Experiment gives CdSe0.25S0.75 (alloy, P63mc) a refractive index of 2.32 (film, transmission). Within HSE06, Cd4S3Se [Cm, #8] is found to have an onset of the high-absorption region (α ≥ 10/μm) of 3.488 eV, a R at 589 nm of 17.99 %, a real refractive index (589 nm) of 2.462, an extinction coefficient at 589 nm of 0.151, a real refractive index (193 nm) of 2.732 and an extinction coefficient at 193 nm of 1.306. V substituting for Sn (site 3 of 3) in Bi2Sn3As6 [Cm] (1 in 9) was studied in PBEsol, where its near-Fermi-level density of states (DOS, window half-width ≈ 0.4 eV) equals 0.423 states/eV per atom, its spin polarisation near the Fermi level equals 24.18 %, its net spin magnetization integrated over the cell equals 2.568 μB and its max. atomic spin moment m_s equals 2.192 μB. a (0 0 1)-oriented AuNb4 surface [C2/m, #12] (10.8 Å film) was studied in PBEsol, where its near-Fermi-level density of states (DOS, window half-width ≈ 0.2 eV) equals 1.091 states/eV per atom. A cadmium substitutional on tantalum (Cd_Ta) (4-fold site) in Ta5Si3 [Fmmm, #69] (1 in 20) was studied in r2SCAN, where its ΔE_sub equals 3.40 eV.